Q: What does PBEsol give for Al2RhCo (space group No. 123)?
A: The magnetic moment per atom is 0.06 μB/atom.

Task: estimate the PBEsol result for a 2D slab of TiBr3 (-0.75% in-plane biaxial strain).
Answer: magnetic moment per atom 0.25 μB/atom

Task: estimate the PBEsol result for InCo2Sb (space group No. 4).
Answer: magnetic moment per atom 0.37 μB/atom

Task: estimate the r²SCAN result for MnSrRbO3 (space group No. 64).
Answer: magnetic moment per atom 0.67 μB/atom

Q: What does PBE give for VSiC2 (space group No. 156) (at the lattice parameters of NbSiC2)?
A: The magnetic moment per atom is 0.23 μB/atom.

Q: What does AM05 give for beta-FeB (space group No. 62) (ferromagnetic (010) planes stacked antiferromagnetically)?
A: The magnetic moment per atom is 0.00 μB/atom.
When FeB (beta-FeB type, Pnma) is measured, the saturation moment per atom is 0.55 μB (4 K, magnetometry).

Task: estimate the rSCAN result for Ho2O2S (space group No. 164).
Answer: magnetic moment per atom 1.60 μB/atom

Q: What does mBJ give for LiFeF4 (space group I41/amd) (remark: not the ground state)?
A: The magnetic moment per atom is 0.83 μB/atom.

Q: What does LDA+U give for TlNaNiF4 (space group I4mm)?
A: The magnetic moment per atom is 0.29 μB/atom.

Task: estimate the r²SCAN result for Ni3Co (space group No. 194).
Answer: magnetic moment per atom 1.02 μB/atom
In experiments on Ni3Co (Fm-3m), the saturation moment per atom is 0.9 μB (extrapolated to 0 K and infinite field, magnetic induction).

Q: What does LAK give for KMnBi (space group P4/nmm)?
A: The magnetic moment per atom is 0.00 μB/atom.

Q: What does r²SCAN give for NiMgLi2F7 (space group No. 74)?
A: The magnetic moment per atom is 0.00 μB/atom.

Q: What does PBE give for SrMn12Fe (space group Fm-3c)?
A: The magnetic moment per atom is 0.00 μB/atom.

Task: estimate the LDA result for Hf3V2Se8Te2 (space group P3m1) (-0.75% uniaxial strain along [1-100]).
Answer: magnetic moment per atom 0.15 μB/atom

Task: estimate the r²SCAN result for Co8Mo2NbTa (space group No. 156) (-1% axial strain in the [1-100] direction) (remark: doubtful).
Answer: magnetic moment per atom 1.21 μB/atom

Task: estimate the PBE result for SrEuSeTe (space group No. 160) (-4.5% axial strain in the [0001] direction).
Answer: magnetic moment per atom 1.75 μB/atom

Q: What does RPBE give for hcp Co (space group P63/mmc) (started as P-3m1)?
A: The magnetic moment per atom is 1.63 μB/atom.
When it is measured, the saturation moment per atom is 1.715 μB (hcp, 0 K).

Task: estimate the PBEsol result for CoAgInSb (space group Pmn21).
Answer: magnetic moment per atom 0.13 μB/atom

Q: What does SCAN give for scheelite-type CrYO4 (biaxial ε∥ = +2%, (001) plane)?
A: The magnetic moment per atom is 0.17 μB/atom.

Task: estimate the WC result for FeAlBi2O6 (space group No. 146) (-3% axial strain in the [0001] direction) (remark: not the ground state).
Answer: magnetic moment per atom 0.50 μB/atom

Task: estimate the WC result for FeCo3 (space group No. 12).
Answer: magnetic moment per atom 1.79 μB/atom

Task: estimate the rSCAN result for MnCdSe2 (space group No. 6).
Answer: magnetic moment per atom 0.00 μB/atom

Q: What does SCAN give for CuCdO2 (space group No. 160) (-0.5% axial strain in the [0001] direction)?
A: The magnetic moment per atom is 0.25 μB/atom.

Q: What does optB88-vdW give for FeBi2ScO6 (space group No. 146) (+1.5% strain along [0001], no Poisson relaxation) (remark: not the ground state)?
A: The magnetic moment per atom is 0.50 μB/atom.